{"compound": "CaCuSe2", "space_group": "No. 123", "method": "MACE-MPA-0 (machine-learned potential)", "ΔEf [eV/atom]": -0.92}
{"compound": "Hf4AlN3", "space_group": "No. 194", "system": "+1% biaxial strain in the (0001) plane", "method": "PBE", "V/N [A^3/atom]": 13.9}
{"compound": "NbPO5", "space_group": "P4/nmm", "system": "started as P4/nmm", "method": "LDA", "calculated energy gap [eV]": 3.21}
{"compound": "cubic BZO", "observed": "band gap 5.0 eV (perovskite, powder, optical spectroscopy)", "method": "GW (G₀W₀@PBEsol)", "calculated energy gap [eV]": 4.77}
{"compound": "Zr3Si5C8", "space_group": "No. 156", "system": "+2% uniaxial strain along [0001]", "method": "SevenNet-l3i5 (machine-learned potential)", "V/N [A^3/atom]": 13.0}
{"compound": "CdHgSTe", "space_group": "No. 160", "system": "at 0.5 GPa", "method": "PBEsol", "remark": "without LO-TO splitting", "top zone-centre optical mode [cm⁻¹]": 260}
{"compound": "Ge2TeSe", "system": "2D sheet, -1% uniaxial strain along a shortest lattice vector", "method": "PBE", "remark": "doubtful", "average electron effective mass [m₀]": 0.17}
{"compound": "GaAlSb2", "space_group": "No. 115", "method": "HSE03", "calculated direct gap Eg,dir [eV]": 1.182}
{"compound": "B1 zirconium mononitride", "system": "-1.5% biaxial strain in the (001) plane", "observed": "unstrained ZrN (Fm-3m): volume 11.99 Å³/atom (diffraction)", "method": "r²SCAN", "V/N [A^3/atom]": 11.8}
{"compound": "W6NiZn", "space_group": "No. 200", "method": "PET-OMat-S (machine-learned potential)", "remark": "without LO-TO splitting", "top zone-centre optical mode [cm⁻¹]": 245}
{"compound": "Mo5Cr2", "space_group": "No. 69", "method": "PBE", "calculated energy gap [eV]": 0.00}
{"compound": "rock-salt indium(III) phosphide", "space_group": "No. 225", "observed": "InP (F-43m): volume 25.03 Å³/atom (diffraction)", "method": "SevenNet-0 (machine-learned potential)", "V/N [A^3/atom]": 21.2}
{"compound": "BAlAsSb", "space_group": "R3m", "system": "at 4 GPa", "method": "PBE", "calculated energy gap [eV]": 0.00}
{"compound": "Li2MnV3O8", "space_group": "No. 186", "method": "PBE", "ΔEf [eV/atom]": -2.22}
{"compound": "HfGe2Si3N8", "space_group": "No. 5", "system": "-1% biaxial strain in the (001) plane", "method": "MACE-MPA-0 (machine-learned potential)", "V/N [A^3/atom]": 11.0}
{"compound": "molybdenum(IV) telluride (MoTe2)", "system": "2D sheet", "method": "RPBE", "conduction band minimum below the vacuum level [eV]": 3.77}
{"compound": "As2Pd", "space_group": "No. 139", "observed": "As2Pd (Pa-3): volume 17.81 Å³/atom (diffraction)", "method": "PBE+D3(BJ)", "V/N [A^3/atom]": 17.0}
{"compound": "TaVN2", "space_group": "P3m1", "method": "PET-MAD-S 1.6 (machine-learned potential)", "modulus of rigidity (Hill average) [GPa]": 47.84, "E_Hill [GPa]": 134.7, "C11 [GPa]": 300.5, "C12 [GPa]": 192.6, "C13 [GPa]": 207.7, "C33 [GPa]": 400.8}
{"compound": "Fe3AlO6", "space_group": "No. 146", "method": "PET-OMat-S (machine-learned potential)", "modulus of rigidity (Hill average) [GPa]": 94.84, "E_Hill [GPa]": 245.1, "C11 [GPa]": 346.1, "C12 [GPa]": 150.1, "C13 [GPa]": 121.5, "C33 [GPa]": 301.3}
{"compound": "zirconium(IV) sulfide (ZrS2)", "system": "2D sheet", "method": "HSE06@PBE", "calculated energy gap [eV]": 2.21}
{"compound": "Cr3Si-type Nb3Pt", "system": "at 8 GPa", "observed": "Nb3Pt (Pm-3n) at ambient pressure: volume 17.13 Å³/atom (diffraction)", "method": "LAK", "V/N [A^3/atom]": 17.5}
{"compound": "BCT-zinc(II) oxide", "system": "+1% biaxial strain in the (001) plane", "method": "PBE", "strain component in the direction normal to (001) [%]": -0.959}
{"compound": "SnSrHf2O6", "space_group": "No. 123", "method": "PBEsol", "remark": "doubtful", "hole effective mass mh* harmonically averaged over directions [m₀]": 1.463}
{"compound": "TaNbN2", "space_group": "No. 123", "method": "PET-OMAD-S (machine-learned potential)", "min. optical phonon freq. at Γ (imag. as negative) [cm⁻¹]": -272.6}